{"formula": "tetragonal BaTiO3", "sg": "P4mm", "case": "-2.4% [110] uniaxial strain", "xc": "PBEsol", "remark": "without LO-TO splitting", "highest-frequency Γ mode without LO–TO splitting [cm-1]": 533, "lab value": "unstrained BaTiO3 (P4mm): highest zone-centre phonon 515 cm⁻¹ (single crystal, Raman)"}
{"formula": "rhombohedral Hf2Mg2C", "sg": "R-3m", "xc": "HSE06", "remark": "without LO-TO splitting", "highest-frequency Γ mode without LO–TO splitting [cm-1]": 616}
{"formula": "Ti2ZrRuN4", "sg": "P-6m2", "xc": "SevenNet-l3i5 (machine-learned potential)", "remark": "without LO-TO splitting", "highest-frequency Γ mode without LO–TO splitting [cm-1]": 499}
{"formula": "SrCu4Ge3", "sg": "P4/mmm", "xc": "MACE-MPA-0 (machine-learned potential)", "remark": "without LO-TO splitting", "highest-frequency Γ mode without LO–TO splitting [cm-1]": 197}
{"formula": "orthorhombic Zr2CoRh", "sg": "Cmmm", "xc": "MACE-MPA-0 (machine-learned potential)", "remark": "without LO-TO splitting", "highest-frequency Γ mode without LO–TO splitting [cm-1]": 206}
{"formula": "tetragonal YSc2SiC", "sg": "P4/mmm", "xc": "MACE-MPA-0 (machine-learned potential)", "remark": "without LO-TO splitting", "highest-frequency Γ mode without LO–TO splitting [cm-1]": 410}
{"formula": "orthorhombic BaCd2Pd", "sg": "Cmcm", "xc": "PET-OMat-S (machine-learned potential)", "remark": "without LO-TO splitting", "highest-frequency Γ mode without LO–TO splitting [cm-1]": 132}
{"formula": "tetragonal MnFePd2", "sg": "I4/mmm", "xc": "HSE06", "remark": "not the ground state; without LO-TO splitting", "highest-frequency Γ mode without LO–TO splitting [cm-1]": 222}
{"formula": "CdHgSSe", "sg": "P3m1", "xc": "r2SCAN", "remark": "without LO-TO splitting", "highest-frequency Γ mode without LO–TO splitting [cm-1]": 256}
{"formula": "trigonal RhC6N6H3", "sg": "P-31m", "xc": "PET-OMat-S (machine-learned potential)", "remark": "without LO-TO splitting", "highest-frequency Γ mode without LO–TO splitting [cm-1]": 2309}
{"formula": "monoclinic C7H3F2N", "sg": "P21/m", "case": "4 GPa", "xc": "HSE06+D3(BJ)", "remark": "without LO-TO splitting", "highest-frequency Γ mode without LO–TO splitting [cm-1]": 3311}
{"formula": "rhombohedral RuVO3", "sg": "R-3", "xc": "SevenNet-0 (machine-learned potential)", "remark": "without LO-TO splitting", "highest-frequency Γ mode without LO–TO splitting [cm-1]": 512}
{"formula": "tetragonal Zr3Fe2Rh", "sg": "P4/mmm", "xc": "SevenNet-l3i5 (machine-learned potential)", "remark": "without LO-TO splitting", "highest-frequency Γ mode without LO–TO splitting [cm-1]": 218}
{"formula": "tetragonal Hf2MnPt9", "sg": "I4/mmm", "xc": "PET-OMat-S (machine-learned potential)", "remark": "not the ground state; without LO-TO splitting", "highest-frequency Γ mode without LO–TO splitting [cm-1]": 266}
{"formula": "trigonal MgYRh2Ga2", "sg": "P-3m1", "xc": "HSE06", "remark": "without LO-TO splitting", "highest-frequency Γ mode without LO–TO splitting [cm-1]": 307}
{"formula": "trigonal CoAu4Cu5", "sg": "P3m1", "xc": "PET-OMat-S (machine-learned potential)", "remark": "without LO-TO splitting", "highest-frequency Γ mode without LO–TO splitting [cm-1]": 244}
{"formula": "trigonal BaHfTa2O8", "sg": "P-3m1", "xc": "PBEsol", "remark": "without LO-TO splitting", "highest-frequency Γ mode without LO–TO splitting [cm-1]": 974}
{"formula": "tetragonal BaCaP", "sg": "P4/nmm", "xc": "r2SCAN", "remark": "without LO-TO splitting", "highest-frequency Γ mode without LO–TO splitting [cm-1]": 242}
{"formula": "TaAlN", "sg": "P4/nmm", "xc": "PET-OMat-S (machine-learned potential)", "remark": "without LO-TO splitting", "highest-frequency Γ mode without LO–TO splitting [cm-1]": 635}
{"formula": "orthorhombic Hf2PdO", "sg": "Cmcm", "xc": "SevenNet-l3i5 (machine-learned potential)", "remark": "without LO-TO splitting", "highest-frequency Γ mode without LO–TO splitting [cm-1]": 470}
{"formula": "layered hexagonal MgMoN2", "case": "-1.5% (0001) biaxial strain", "xc": "PBEsol", "remark": "without LO-TO splitting", "highest-frequency Γ mode without LO–TO splitting [cm-1]": 802}
{"formula": "hexagonal CrFe3", "sg": "P-6m2", "xc": "MEAM (force field)", "remark": "without LO-TO splitting", "highest-frequency Γ mode without LO–TO splitting [cm-1]": 243}
{"formula": "PdAgGa2", "sg": "P4/mmm", "xc": "PBEsol", "remark": "without LO-TO splitting", "highest-frequency Γ mode without LO–TO splitting [cm-1]": 181}
{"formula": "rhombohedral Cr2Co3Sn2", "sg": "R3m", "xc": "PET-OMat-S (machine-learned potential)", "remark": "without LO-TO splitting", "highest-frequency Γ mode without LO–TO splitting [cm-1]": 259}
{"formula": "MgSc2SnO6", "sg": "P-3m1", "xc": "MACE-MPA-0+D3(BJ) (machine-learned potential)", "remark": "without LO-TO splitting", "highest-frequency Γ mode without LO–TO splitting [cm-1]": 830}
{"formula": "cubic Au2CuSn", "sg": "Fm-3m", "case": "2 GPa", "xc": "PET-OMat-S (machine-learned potential)", "remark": "without LO-TO splitting", "highest-frequency Γ mode without LO–TO splitting [cm-1]": 121}
{"formula": "tetragonal FeGeAl", "sg": "I4mm", "xc": "PET-OMat-S (machine-learned potential)", "remark": "without LO-TO splitting", "highest-frequency Γ mode without LO–TO splitting [cm-1]": 384}
{"formula": "cubic LiCu4In", "sg": "F-43m", "xc": "PET-OMat-S (machine-learned potential)", "remark": "without LO-TO splitting", "highest-frequency Γ mode without LO–TO splitting [cm-1]": 306}
{"formula": "cubic Pb4Po3Te", "sg": "Pm-3m", "xc": "PET-MAD-S 1.6 (machine-learned potential)", "remark": "without LO-TO splitting", "highest-frequency Γ mode without LO–TO splitting [cm-1]": 41}
{"formula": "rhombohedral La2Co17", "sg": "R-3m", "xc": "PET-OMat-S (machine-learned potential)", "remark": "without LO-TO splitting", "highest-frequency Γ mode without LO–TO splitting [cm-1]": 298}
{"formula": "trigonal LaLuO3", "sg": "P3m1", "xc": "r2SCAN", "remark": "without LO-TO splitting", "highest-frequency Γ mode without LO–TO splitting [cm-1]": 524}
{"formula": "hexagonal Mo3Co2Ni", "sg": "P-6m2", "xc": "HSE06", "remark": "doubtful; without LO-TO splitting", "highest-frequency Γ mode without LO–TO splitting [cm-1]": 270}